* TaW3Cu2 (space group Cmmm), uniaxially strained by +1.5% along [010]: HISS calculated band gap Eg 0.0 eV
* CaBF5 (space group Pmn21): HSE06 hybrid DFT calculated band gap Eg 10.0 eV
* Mo2As3 (space group C2/m), uniaxially strained by +2% along [001]: r2SCAN+rVV10 calculated band gap Eg 0.0 eV
* tungsten digermanide (space group I4/mmm), +2.4% isotropic strain within the (001) plane: HSE06 hybrid DFT calculated band gap Eg 0.0 eV
* ordered TaRhGa0.5Al0.5 (space group P-6m2): HSE06 hybrid DFT calculated band gap Eg 0.0 eV
* C10H8Br2Fe (space group P21), under an applied pressure of 2 GPa: HSE06+D3(BJ) calculated band gap Eg 4.8 eV
* Al8C2S7O (space group Cm), +0.75% isotropic strain within the (010) plane: r2SCAN meta-GGA calculated band gap Eg 2.5 eV
* Ru8Ga (space group I4/mmm), fixed Cu8Ga cell: DFT (PBEsol) calculated band gap Eg 0.0 eV
* BaInVF6 (space group P3m1), spins up-up-down: HSE12 calculated band gap Eg 3.8 eV
* Ta2NbWSe8 (space group Pmm2), +4.5% isotropic strain within the (010) plane: HSE06 hybrid DFT calculated band gap Eg 0.0 eV
* NiCu5Sn2 (space group Pmm2): mBEEF calculated band gap Eg 0.0 eV
* Fe2CoMn3 (space group P2/m), under an applied pressure of 12 GPa: HSE06 hybrid DFT calculated band gap Eg 0.0 eV
* Ir5Ni3 (space group I-4m2): HSEsol calculated band gap Eg 0.0 eV
* MnCoSi (space group P-62m): LDA (VWN) calculated band gap Eg 0.0 eV
* TaNbNi2Si2 (space group Pmn21), at 8 GPa: HSE06 hybrid DFT calculated band gap Eg 0.0 eV
* Ni6CuAu (space group P2/m): r2SCAN meta-GGA calculated band gap Eg 0.0 eV
* TaTi3Al8 (space group Cm): DFT (PBEsol) calculated band gap Eg 0.0 eV
* Co4Pd5PtNi2 (space group P1), P1 ordering, 35% unlike pairs: HISS calculated band gap Eg 0.0 eV
* Zr2GaB (space group R-3m): r2SCAN+SOC calculated band gap Eg 0.0 eV
* KAlBiH (space group P3m1): DFT (PBEsol) calculated band gap Eg 0.8 eV
* H4Pb2CuO4Br2 (space group P4mm): HSE06 hybrid DFT calculated band gap Eg 3.1 eV
* ordered Sn0.25Ge0.75Se0.75Te0.25 (space group Pm), [010]–[100] shear strain: +2.25%: GW (G0W0@PBE) calculated band gap Eg 0.8 eV
* Sr2FeAsO6 (space group I4/m), opposite spins on successive (110) layers: GW (G0W0@r2SCAN) (remark: doubtful: differences from other cells or methods may come from unequal k-meshes, smearings or other settings) calculated band gap Eg 2.8 eV
* α-N (space group Pa-3), -2.4% uniaxial strain along [110]: HSE06+D3(BJ) calculated band gap Eg 9.3 eV; vs measured: N2 (Pa-3): optical gap 8.5 eV (film, 6 K, VUV absorption)